C10H10N2O (P-1): calculated and measured properties

Volume: calculated: r2SCAN+rVV10 8.56 Å³/atom | experiment: 9.31 Å³/atom (173 K, diffraction)